DFT results

Compound; Space group; System; experimental value; Functional; Remark; Result
Al4PAs2Sb; P-4m2; on the lattice of Ga4PAs2Sb; -; LDA; -; computed smallest direct gap 0.929 eV
CsInI₂; #166; -; -; WC; -; computed smallest direct gap 2.639 eV
8H-SiC; #186; (0001)-plane biaxial strain: +1%; unstrained SiC (3C, F-43m): smallest direct gap = 6.0 eV (298 K); r²SCAN; -; computed smallest direct gap 3.284 eV
Li₄SrAs₂; #166; -; -; LDA; -; computed smallest direct gap 1.340 eV
GaAlPSb; #25; (010)-plane biaxial strain: +2%; -; r²SCAN; -; computed smallest direct gap 0.431 eV
NiAs-type MgTe; #194; [11̄00], [112̄0] shear strain component = +4.5%; unstrained MgTe (F-43m): band gap = 3.5 eV (quoted in the Experimental column of Table 1); r²SCAN+D3(BJ)-ATM; -; computed smallest direct gap 2.838 eV
In₄PAsSb₂; #82; -; -; HSE06; -; computed smallest direct gap 0.470 eV
ZnSiO3; Amm2; -; -; PBE0+SOC; -; "computed smallest direct gap 5.618 eV; shear modulus (Hill average) 47.57 GPa; Young's modulus (Hill average) 124.9 GPa; Poisson's ratio (Hill average) 0.313; longitudinal speed of sound in a polycrystal 6.972 km/s; transverse speed of sound in a polycrystal 3.636 km/s"
CsTlIn₂Cl₄; #10; -; -; evGW0@r²SCAN; -; computed smallest direct gap 4.111 eV
PbCdSe₂; #115; -; -; HSE06; -; computed smallest direct gap 1.580 eV
ordered Mg₀.₅Zn₀.₅O; #59; (100)-plane biaxial strain: +3%; Mg0.5Zn0.5O (alloy, P63mc): band gap = 4.5 eV (film); HSE06; -; computed smallest direct gap 4.228 eV
Ga₆As₅Sb; #115; -; -; GW (G₀W₀@HSE06); -; computed smallest direct gap 1.366 eV
LiKSO4; I-4; -; -; DD-RSH-CAM; -; computed smallest direct gap 10.86 eV
YScInN₃; #156; -; -; DD-RSH-CAM; -; computed smallest direct gap 3.240 eV
sphalerite-type CdSe; -; uniaxially strained by +3% along [110]; unstrained CdSe (zincblende, F-43m): band gap = 1.7 eV (300 K); PBE0; -; "computed smallest direct gap 2.042 eV; energy relative to the unstrained cell 3.674 meV/atom; uniaxial stress, positive in tension 1.367 GPa"
Cd₇Se₃Te₄; #160; fixed Hg₇Se₃Te₄ cell; -; HSE06; -; computed smallest direct gap 0.993 eV
ZnTe; F-43m; +0.5% uniaxial strain along [111]; unstrained ZnTe (F-43m): band gap = 2.26 eV; rMS-RPBEl; -; computed smallest direct gap 1.313 eV
MgZn₂O₃; #139; -; MgZn2O3 (alloy, P63mc): band gap = 3.99 eV (film, optical transmission); HSE06; -; computed smallest direct gap 4.434 eV
SbAsTeSe₂; #8; -; -; LDA; -; computed smallest direct gap 0.346 eV
zinc-blende GaN; -; -; band gap = 3.3 eV (zincblende, 0 K, direct); HSE06; -; computed smallest direct gap 3.010 eV
CsHS; #11; -; -; GW (G₀W₀@r²SCAN); -; computed smallest direct gap 5.622 eV
Cu₂GeS₂Se; #44; (001)-plane biaxial strain: -0.5%; -; HSE06; doubtful; computed smallest direct gap 0.777 eV
MgZn₂SSe₂; #119; (100)-plane biaxial strain: +3%, cell clamped out of plane; -; PBEsol+D3(BJ); -; computed smallest direct gap 1.454 eV
In3AlAs4; Pm; -; -; r²SCAN+SOC; -; computed smallest direct gap 0.533 eV
Mg₂Cd₂HgTe₅; #160; -; -; LDA; -; computed smallest direct gap 0.516 eV
Mo₂SSe₂Te; #160; (0001)-plane biaxial strain: +1.2%; -; r²SCAN+D3(BJ)-ATM; -; computed smallest direct gap 0.574 eV
CdZn2S3; P3m1; at 1.5 GPa; -; HSE06; -; computed smallest direct gap 2.633 eV
La₆MoO₁₂; #148; (101̄0)-plane biaxial strain: +1.5%, cell clamped out of plane; -; HSEsol; -; computed smallest direct gap 3.761 eV
Ga5BP6; Pmm2; -; -; HLE17; -; computed smallest direct gap 1.775 eV
Mg2MoO5; Cmcm; -; -; r²SCAN0; -; computed smallest direct gap 4.466 eV
alpha-Li₃BN₂; -; -; -; DD-RSH-CAM; -; computed smallest direct gap 6.266 eV
Si5GeSn4; R3m; -; -; HSE06; doubtful; computed smallest direct gap 0.243 eV